{"formula": "InGaP2", "sg": "P3m1", "xc": "r²SCAN+rVV10", "volume [Å³ per atom]": 22.7}
{"formula": "defect chalcopyrite CdIn2Te4", "sg": "I-4", "xc": "MACE-MPA-0 (machine-learned potential)", "volume [Å³ per atom]": 37.1, "measured": "volume = 34.10 Å³/atom (diffraction)"}
{"formula": "Cs2PbSnBr6", "sg": "Fm-3m, no. 225", "case": "-0.8% uniaxial strain along [001]", "xc": "PBEsol", "volume [Å³ per atom]": 39.1}
{"formula": "AuGaSSe", "sg": "Cm, no. 8", "xc": "PBE+D3(BJ)", "volume [Å³ per atom]": 21.4}